EuSrTi2O6 [I-42m], -1% biaxial strain in the (100) plane / MACE-MPA-0 (machine-learned potential) / strain energy Es 2.676 meV atom⁻¹ / ⟨σ∥⟩ (tension positive) -3.551 GPa
BaSrHfTiO6 [Pmmm], -1% uniaxial strain along [001] / PBE+U / atomic volume 13.6 Å3/atom
sodium bismuth sulfide [Cccm] / r2SCAN+D3(BJ) / atomic volume 23.1 Å3/atom
cubic caesium antimonide [Fm-3m], at 0.5 GPa / PBE0 / calculated lowest direct bandgap 2.308 eV [lab value: Cs3Sb (alloy, Fd-3m) at ambient pressure: band gap = 1.6 eV (300 K)]
Pb4SnTe5 [C2/m], -0.5% biaxial strain in the (100) plane / MACE-MPA-0 (machine-learned potential) / strain energy Es 0.326 meV atom⁻¹ / ⟨σ∥⟩ (tension positive) -0.301 GPa
In3Ga2AlN6 [P3m1] / GFN1-xTB (tight binding) / atomic volume 14.9 Å3/atom
Ni3Pb2S2 [R-3m], -2% biaxial strain in the (0001) plane / vdW-DF2 / atomic volume 20.1 Å3/atom [lab value: unstrained Ni3Pb2S2 (R-3m): volume = 17.51 Å³/atom (diffraction)]
HfNbTi2O8 [Cmm2], at 10 GPa / DFT-PBEsol / maximum site-projected spin moment 0.195 μ_B
NbV3C4 [Pm-3m] / DFT (r2SCAN) / atomic volume 9.6 Å3/atom
Mg3Zn2O5 [I4/mmm] / DFT-PBEsol / atomic volume 9.5 Å3/atom
titanium(IV) sulfide [P63mc] / hybrid DFT (HSE06) / calculated lowest direct bandgap 1.056 eV
β-germanium(IV) nitride / DFT-PBE / atomic volume 12.8 Å3/atom
KBaF3 [Pm-3m] / WC / electron effective mass 0.47 m0
rutile TiO2 [P42/mnm], +0.5% biaxial strain in the (001) plane / DFT (LDA) / strain energy Es 0.657 meV atom⁻¹ / ⟨σ∥⟩ (tension positive) 2.002 GPa
PdNiGeSi [P21/m], +4.5% biaxial strain in the (001) plane / DFT-PBE / length of lattice vector a 5.735 Å / unit-cell edge length b 3.605 Å / unit-cell parameter c 5.789 Å / density 7.378 g/cc / average nearest-neighbor distance 2.409 Å / shortest Pd–neighbor distance in the first coordination shell 2.486 Å
ZrNb2Mo3Co7 [R3m] / SevenNet-l3i5 (machine-learned potential) / lowest Γ-point phonon frequency excluding acoustic modes (imaginary reported as negative) 81.82 cm⁻¹
Sc2GaAlO6 [P-6m2], -2.25% uniaxial strain along [1-100], other dimensions held / DFT (r2SCAN) / harmonic mean of the directional hole effective masses 1.206 m0 / strain energy Es 5.739 meV atom⁻¹ / applied uniaxial stress (σ > 0 for tension) -7.772 GPa
HfV2MoN4 [P2/m] / DFT-PBE / density of electronic states g(E) within roughly 0.2 eV on either side of the Fermi level 0.423 states/eV per atom
YLaTa2O8 [C2] / DFT-PBE / calculated lowest direct bandgap 4.173 eV
LaLuO3 [P3m1], +1% biaxial strain in the (0001) plane / DFT-PBEsol (remark: without LO-TO splitting) / maximum zone-center phonon frequency (no LO-TO splitting) 517 cm⁻¹
CaF2-type platinum dialuminide, +2% biaxial strain in the (001) plane / DFT-PBEsol (remark: without LO-TO splitting) / maximum zone-center phonon frequency (no LO-TO splitting) 320 cm⁻¹
blue gold (AuIn2) / DFT (r2SCAN) / formation energy -0.31 eV per atom [lab value: formation enthalpy = -18 kcal/mol (298.15 K)]
Al2Se3 [R-3c] / DFT-PBE / electron effective mass 0.10 m0
PtCu [Pmmn] / DFT-PBEsol / density of electronic states g(E) within roughly 0.2 eV on either side of the Fermi level 0.798 states/eV per atom / mean Fermi speed 3.545 10⁵ m/s / free-carrier plasma energy averaged over all directions 5.531 eV / orientationally averaged ρλ figure of merit 8.094 10⁻¹⁶ Ω m²
copper(I) aluminate [R3m] / SevenNet-l3i5 (machine-learned potential) (remark: doubtful: the cell is unstable against strain in DFT) / bulk modulus 87 GPa [lab value: CuAlO2 (R-3m): bulk modulus = 200 GPa (high-pressure X-ray diffraction)]
ZrPtS4, sheet, -2% uniaxial strain in its plane, at right angles to a shortest lattice vector / SevenNet-0 (machine-learned potential) / lowest Γ-point phonon frequency excluding acoustic modes (imaginary reported as negative) 42.56 cm⁻¹
CdHg2Zn3Se6 [Cm] / PBE+D3 / atomic volume 25.8 Å3/atom
BaSrNb2O6 [P4/mmm] / MACE-MPA-0 (machine-learned potential) / atomic volume 13.9 Å3/atom
ZnPbS2 [P4mm] / optB88-vdW / mean Fermi speed 4.475 10⁵ m/s
GaAl2N3 [P3m1], +1% biaxial strain in the (0001) plane / SCAN / electron effective mass 0.29 m0
Mg2Mn5GeC2 [P4/mbm] / DFT-PBE / atomic volume 11.4 Å3/atom
Ta3V [Cmmm] / DFT (r2SCAN) / density of electronic states g(E) within roughly 0.2 eV on either side of the Fermi level 1.385 states/eV per atom / mean Fermi speed 3.957 10⁵ m/s